lanthanum osmium silicide LaOs2Si2 (I4/mmm) / DFT (r2SCAN) / volume per atom 18.0 Å³/atom
I1 Lu1 O1 (P4/nmm) / rev-vdW-DF2 / volume per atom 22.7 Å³/atom; vs experimental value: volume = 22.80 Å³/atom (293 K, diffraction)
barium rhodium iridium antimonide BaRhIrSb2 (I-4m2) / r2SCAN+rVV10 / volume per atom 24.5 Å³/atom
Ba3Gd4O9 (R3) / DFT (r2SCAN) / volume per atom 17.7 Å³/atom
lanthanum gold germanide LaAuGe (P63mc) / DFT-PBE / volume per atom 24.1 Å³/atom; vs experimental value: volume = 23.45 Å³/atom (diffraction)
AcIr3B2 (C2/m) / DFT (r2SCAN) / volume per atom 16.3 Å³/atom
NiSnGe (R-3m) / DFT (r2SCAN) / volume per atom 17.7 Å³/atom
pyrite-type NiS2 (Pa-3) / DFT-PBE / volume per atom 14.8 Å³/atom; vs experimental value: volume = 15.32 Å³/atom (295 K, diffraction)
barium magnesium germanide Ba2MgGe2 (P4/mbm) / DFT (r2SCAN) / volume per atom 31.2 Å³/atom
ScTiCu4 (P4/nmm) / DFT-PBE / volume per atom 14.5 Å³/atom
SrIr2 (Fd-3m) / DFT (r2SCAN) / volume per atom 19.0 Å³/atom
indium gallium sulfide InGaS3 (Cc) / DFT (r2SCAN) / volume per atom 23.7 Å³/atom
Tm3Ni2In4 intermetallic (P-62m) / DFT (r2SCAN) / volume per atom 21.3 Å³/atom
O3 Te1 Zn1 (R-3) / r2SCAN+D4 / volume per atom 14.8 Å³/atom; vs experimental value: O3 Te1 Zn1 (Pbca): volume = 14.46 Å³/atom (diffraction)
LaYReRu3 (P-3m1) / DFT-PBE / volume per atom 18.7 Å³/atom
nickel palladium arsenide NiPdAs (P-62m) / DFT (r2SCAN) / volume per atom 13.8 Å³/atom
LaNi2Be2 (I4/mmm) / DFT (r2SCAN) / volume per atom 14.5 Å³/atom
C1 F6 Rb2 (I-42m) / DFT (r2SCAN) / volume per atom 18.6 Å³/atom
YPd2Cu2Ag intermetallic (Imm2) / DFT (r2SCAN) / volume per atom 16.2 Å³/atom
ThCoP (P63/mmc) / DFT (r2SCAN) / volume per atom 18.0 Å³/atom
barium bismuth scandium oxide Ba2BiScO6 (Fm-3m) / r2SCAN+rVV10 / volume per atom 14.6 Å³/atom
TmCuIn intermetallic (P-62m) / DFT (r2SCAN) / volume per atom 20.2 Å³/atom
Cd1 Ge1 S4 Sr1 (I-4) / DFT (r2SCAN) / volume per atom 24.7 Å³/atom
SnSi2O6 (C2) / DFT (r2SCAN) / volume per atom 14.0 Å³/atom
barium nickel fluoride BaNiF6 (R-3m) / r2SCAN+U / volume per atom 13.5 Å³/atom
lithium tantalum sulfide Li3TaS4 (I-42m) / r2SCAN+rVV10 / volume per atom 20.9 Å³/atom
BaGeSi3O9 (P-6c2) / DFT (r2SCAN) / volume per atom 12.9 Å³/atom
Br3 Cu1 O2 Y2 (Pm) / r2SCAN+rVV10 / volume per atom 21.1 Å³/atom
NaBaH3 (Pm-3m) / r2SCAN+rVV10 / volume per atom 15.1 Å³/atom
DyMg3 (Fm-3m) / DFT (r2SCAN) / volume per atom 24.1 Å³/atom; vs experimental value: volume = 24.27 Å³/atom (diffraction)
Hf5NiSb2 (I4/mcm) / DFT (r2SCAN) / volume per atom 20.3 Å³/atom
Hg2Mo2O7 (P2/c) / DFT (r2SCAN) / volume per atom 15.2 Å³/atom